According to r2SCAN+rVV10, iron ditelluride (#205) has a calculated energy gap of 0.0 eV. When FeTe2 (Pnnm) is measured, the band gap is 0.35 eV (electrical transport).
According to DFT (r2SCAN), PdO2 (P-3m1) has a calculated energy gap of 1.3 eV.